First-principles data

SrBi2O6 (P-31m), on the r2SCAN structure / QSGW with the vertex / calculated electronic band gap 3.7 eV [measured: optical gap 1.93 eV (diffuse reflectance)]
Rb2In2(Te4O10)(TeO3)2 (P-1) / vdW-DF3-opt2 / calculated electronic band gap 2.9 eV
defect chalcopyrite HgGa2S4 / rev-vdW-DF2 / calculated electronic band gap 1.5 eV [measured: band gap 2.79 eV (indirect)]
BaIn2O4 (P21/c) / HSE06+D3 / calculated electronic band gap 2.9 eV [measured: band gap 2.8 eV (monoclinic, powder, diffuse reflectance)]
Rb5Li6B11O22 (C2) / LAK / calculated electronic band gap 4.7 eV
tetragonal RbH2PO4 / HSE06+D3 / calculated electronic band gap 7.5 eV
ThO2 (Fm-3m), on the r2SCAN structure / CAM-B3LYP / calculated electronic band gap 9.4 eV [measured: band gap 5.75 eV]
RbInS2 (C2/c), on the r2SCAN+rVV10 structure / CAM-B3LYP / calculated electronic band gap 6.0 eV
SrMn2As2 (P-3m1) / BEEF-vdW / calculated electronic band gap 0.2 eV
monoclinic Sr2CaWO6, on the r2SCAN structure / r²SCANh / calculated electronic band gap 4.4 eV [measured: band gap 3.51 eV (double perovskite, powder, optical gap quoted from earlier work)]
triphylite (LiFePO4), on the r2SCAN+U structure / hybrid DFT (HSE06) / calculated electronic band gap 4.1 eV
BaLa2In2S7 (Pbam) / r²SCANh / calculated electronic band gap 2.4 eV